First-principles data

| crystal | space group | case | measured | theory | remark | calculated band gap [eV] |
|---|---|---|---|---|---|---|
| monoclinic platinum chromium oxide (PtCrO2) | #12 | - | - | LDA | - | 0.00 |
| monoclinic nickel thiophosphate | #12 | uniaxial [100] strain of -1% | unstrained NiPS3 (monoclinic, C2/m): band gap 1.6 eV (approximate) | LDA | doubtful: the gap is so narrow that the bands may be crossed or inverted | 0.10 |
| trigonal yttrium gallium aluminum nitride (YGaAlN3) | #156 | - | - | PBE | - | 1.64 |
| hexagonal KGaGeO4 | #173 | at the lattice parameters of KGaSiO4 | - | LDA | - | 3.26 |
| A15 trichromium silicide | - | - | band gap 0 eV (A15, metallic, no gap) | PBEsol | - | 0.00 |
| monoclinic Nb2MoGe2Si4 | #8 | - | - | PBE | - | 0.00 |
| β-NaFeO2-type magnesium silicon nitride | - | ε = +2.4% along [010], all other strain components zero | unstrained MgSiN2 (Pna21): band gap 5.6 eV (X-ray emission and absorption) | HSE03 | - | 5.01 |
| cubic LaAlO3 | Pm-3m | -1.5% biaxial strain in the (001) plane | unstrained LaAlO3 (perovskite, R-3c): band gap 5.6 eV | GW (G0W0 from PBE) | - | 4.37 |
| α-BFO | - | (0001) plane strained biaxially by +0.5% | - | PBE | - | 1.04 |
| monoclinic silver indium tin antimonide (Ag3In3SnSb) | #6 | (010) plane strained biaxially by +2.4% | - | LDA | - | 0.00 |
| tetragonal strontium aluminum niobium oxide (SrAl2NbO6) | #121 | - | - | PBE | - | 0.00 |
| rhombohedral nickel lead sulfide (Ni3Pb2S2) | #166 | (0001) plane strained biaxially by +1.5% | - | HSE06 | - | 0.00 |
| monoclinic indium monosulfide | #12 | - | InS (orthorhombic, Pnnm): band gap 1.9 eV | HSE06@PBE | - | 1.43 |
| orthorhombic SnPbSi2O8 | #47 | - | - | LDA | - | 1.05 |
| rhombohedral Cs2CdS2O6 | #166 | - | - | HSE06@PBE | - | 4.97 |
| tetragonal indium gallium arsenide (In4GaAs5) | #119 | - | In0.8Ga0.2As (alloy, zinc blende, F-43m): band gap 0.51 eV (film, 300 K, photoluminescence) | HSE06 | - | 0.21 |